{"formula": "Pd6GeSi2", "sg": "P-6", "xc": "MACE-MPA-0 (machine-learned potential)", "G_VRH [GPa]": 49.01, "Young's modulus (Voigt–Reuss–Hill average) [GPa]": 133.5, "c11 [GPa]": 221.6, "c12 [GPa]": 131.4, "c13 [GPa]": 142.4, "c33 [GPa]": 179.9}
{"formula": "anti-CdI2-type Ti2O", "case": "-3% biaxial strain in the (0001) plane", "xc": "GFN1-xTB (tight binding)", "remark": "without LO-TO splitting", "highest optical phonon frequency at Γ [cm^-1]": 350}
{"formula": "YGa2Al3N6", "sg": "P3m1", "case": "+3% biaxial strain in the (11-20) plane, other dimensions held", "xc": "GLLB-SC", "average electron effective mass [mₑ]": 0.24}
{"formula": "InAlN2", "sg": "P3m1", "xc": "DFT-PBEsol", "G_VRH [GPa]": 75.37, "Young's modulus (Voigt–Reuss–Hill average) [GPa]": 195.7, "c11 [GPa]": 262.3, "c12 [GPa]": 109.5, "c13 [GPa]": 96.63}
{"formula": "HgZnTe2", "sg": "P3m1", "xc": "PBE+D3", "formation energy per atom [eV/atom]": -0.3}
{"formula": "Sn3Si2C3", "sg": "Amm2", "case": "at 3 GPa", "xc": "DFT-PBE", "unit-cell edge length a [Å]": 3.375, "b [Å]": 6.171, "unit-cell edge length c [Å]": 13.60, "mass per unit volume [g/cm^3]": 5.255, "mean nearest-neighbor separation [Å]": 1.988, "distance from silicon to the closest atom in its first coordination shell [Å]": 2.120}
{"formula": "B6N5P", "sg": "Cm", "xc": "GFN1-xTB (tight binding)", "DOS within ~0.4 eV of EF [states/eV per atom]": 0.160}
{"formula": "YIn3Al2N6", "sg": "Cm", "xc": "DFT-PBE", "V/N [Å3/atom]": 14}
{"formula": "SnSi3Ge4", "sg": "P3m1", "xc": "DFT-PBE", "V/N [Å3/atom]": 24}
{"formula": "GeSb2S4", "sg": "I-4m2", "xc": "DFT-PBEsol", "V/N [Å3/atom]": 22}
{"formula": "YTiO3", "sg": "R-3c", "xc": "DFT-PBE", "mass per unit volume [g/cm^3]": 5.235, "mean nearest-neighbor separation [Å]": 2.064, "unit-cell edge length a [Å]": 5.580, "unit-cell edge length c [Å]": 13.04, "mean Ti-site bond distance (CN = 6) [Å]": 2.024}
{"formula": "Hf3Zr2O10", "sg": "I4/mmm", "case": "+3% biaxial strain in the (001) plane, other dimensions held", "xc": "DFT (r2SCAN)", "computed E_gap [eV]": 3.6}
{"formula": "BeZnSeTe", "sg": "Pmm2", "xc": "HSE06@PBE", "computed E_gap [eV]": 2.2}
{"formula": "TaW", "sg": "Pm-3m", "xc": "DFT (r2SCAN)", "V/N [Å3/atom]": 17}
{"formula": "InAlO3", "sg": "Cm", "case": "-2% biaxial strain in the (001) plane", "xc": "DFT-PBEsol", "distance from O to its farthest first-shell neighbor [Å]": 2.175, "relative change in the (001) interplanar spacing [%]": 1.032}
{"formula": "SbGa4P3As2", "sg": "R3m", "xc": "DFT-PBEsol", "DOS within ~0.2 eV of EF [states/eV per atom]": 0.240}
{"formula": "Zn8S7Se", "sg": "P3m1", "xc": "mBJ", "average electron effective mass [mₑ]": 0.27}
{"formula": "Y2Sc3AlN6", "sg": "P3m1", "case": "+1.5% biaxial strain in the (0001) plane", "xc": "DFT (LDA)", "relative change in the (0001) interplanar spacing [%]": -0.752}
{"formula": "In3Al2GaSe6", "case": "sheet, +0.75% biaxial strain in its plane", "xc": "PBEsol+D3(BJ)", "computed minimum direct energy gap [eV]": 1.791}
{"formula": "TaMn2 Laves phase", "xc": "DFT (r2SCAN)", "remark": "doubtful: it includes the strain energy of another functional's geometry", "formation energy per atom [eV/atom]": 0.0, "observed": "formation enthalpy -43.51 kJ/mol, or -0.1503 eV/atom (C14 Laves, MgZn2-type, high-temperature direct synthesis calorimetry)"}
{"formula": "WNb3", "sg": "P4/mmm", "case": "+1.6% biaxial strain in the (100) plane, other dimensions held", "xc": "DFT-PBEsol", "lowest optical phonon frequency at Γ (imaginary shown as negative) [cm^-1]": 141.8}
{"formula": "HfTe2", "sg": "P-3m1", "case": "at 8 GPa", "xc": "PBE+D3(BJ)", "in-plane ρλ product [10⁻¹⁶ Ω m²]": 15.77, "ρ0 × λ (∥ c) [10⁻¹⁶ Ω m²]": 47.01}
{"formula": "K4SnO4", "sg": "P-1", "xc": "DFT-PBE", "mass per unit volume [g/cm^3]": 2.975, "mean nearest-neighbor separation [Å]": 2.315, "unit-cell edge length a [Å]": 6.591, "b [Å]": 6.606, "unit-cell edge length c [Å]": 9.941, "mean distance between the K site and its first-shell neighbors [Å]": 2.801, "observed": "density 3.12 g/cm³"}
{"formula": "MgCdHgSe3", "sg": "P3m1", "xc": "GW (G0W0 from PBE)", "computed minimum direct energy gap [eV]": 0.764}
{"formula": "CdMgTe2", "sg": "P3m1", "xc": "DFT-PBEsol", "formation energy per atom [eV/atom]": -0.6}
{"formula": "2H-WTe2", "xc": "rev-vdW-DF2", "computed minimum direct energy gap [eV]": 1.005}
{"formula": "rutile-type RuO2", "case": "-2.4% biaxial strain in the (001) plane", "xc": "MACE-MPA-0 (machine-learned potential)", "energy difference ΔE with respect to the unstrained lattice [meV atom⁻¹]": 9.809, "average in-plane stress (σxx + σyy)/2 (tensile > 0) [GPa]": -6.382}
{"formula": "B2 TiAu", "xc": "DFT-PBE", "V/N [Å3/atom]": 18, "observed": "volume 17.23 Å³/atom (diffraction)"}
{"formula": "Li7SbO6", "sg": "R3", "case": "+3.6% shear strain between [1-100] and [11-20]", "xc": "PET-OMAD-S+D3(BJ) (machine-learned potential)", "energy difference ΔE with respect to the unstrained lattice [meV atom⁻¹]": 1.966, "τ [GPa]": 1.904}
{"formula": "Ta2ZnGe", "sg": "Pmmm", "xc": "SCAN", "DOS within ~0.2 eV of EF [states/eV per atom]": 0.457, "average vF [10⁵ m/s]": 5.410}
{"formula": "MoSTe", "sg": "P63mc", "xc": "HSE06@PBE", "computed E_gap [eV]": 0.7}
{"formula": "K2As2SnS6", "sg": "P-3", "case": "+0.75% uniaxial strain along [11-20]", "xc": "DFT-PBE", "V/N [Å3/atom]": 27, "observed": "unstrained K2As2SnS6 (P-3): volume 25.59 Å³/atom (293 K, diffraction)"}